Simulation summary

Task: estimate the PBEsol result for cubic Co2ReGa (#225) (remark: without LO-TO splitting).
Answer: highest optical phonon frequency at Γ 230 cm-1

Q: What does PET-OMat-S (machine-learned potential) give for orthorhombic RuCoIrSi6 (#44) (remark: without LO-TO splitting)?
A: The highest optical phonon frequency at Γ is 432 cm-1.

Q: What does MACE-MPA-0 (machine-learned potential) give for rutile-type iridium(IV) oxide (biaxially strained by +1.5% in the (001) plane) (remark: without LO-TO splitting)?
A: The highest optical phonon frequency at Γ is 627 cm-1.
As measured, unstrained IrO2 (rutile, P42/mnm) has a highest zone-centre phonon of 752 cm⁻¹ (A1g, highest of Raman-active modes only, Raman scattering).

Q: What does PW91 give for CuAu-ordered InGaP2 (P-4m2) (remark: without LO-TO splitting)?
A: The highest optical phonon frequency at Γ is 330 cm-1.
Measurements on InGaP2 (alloy, F-43m) find a highest zone-centre phonon of 372 cm⁻¹ (infrared transmission).

Task: estimate the PET-MAD-S 1.6 (machine-learned potential) result for cubic AgAu2Pt (#216) (in the unit cell of AgAu2In) (remark: without LO-TO splitting).
Answer: highest optical phonon frequency at Γ 115 cm-1

Q: What does PET-OMAD-S (machine-learned potential) give for monoclinic Ge2Bi2STe4 (#8) (remark: without LO-TO splitting)?
A: The highest optical phonon frequency at Γ is 262 cm-1.

Task: estimate the PET-OMat-S (machine-learned potential) result for tetragonal TiHfCN (#123) (remark: without LO-TO splitting).
Answer: highest optical phonon frequency at Γ 610 cm-1

Task: estimate the PBEsol result for argutite (germanium(IV) oxide) (pressure: 9 GPa) (remark: without LO-TO splitting).
Answer: highest optical phonon frequency at Γ 864 cm-1
In experiments on GeO2 (rutile-type, P42/mnm) at ambient pressure, the highest zone-centre phonon is 873 cm⁻¹ (300 K, micro-Raman spectroscopy).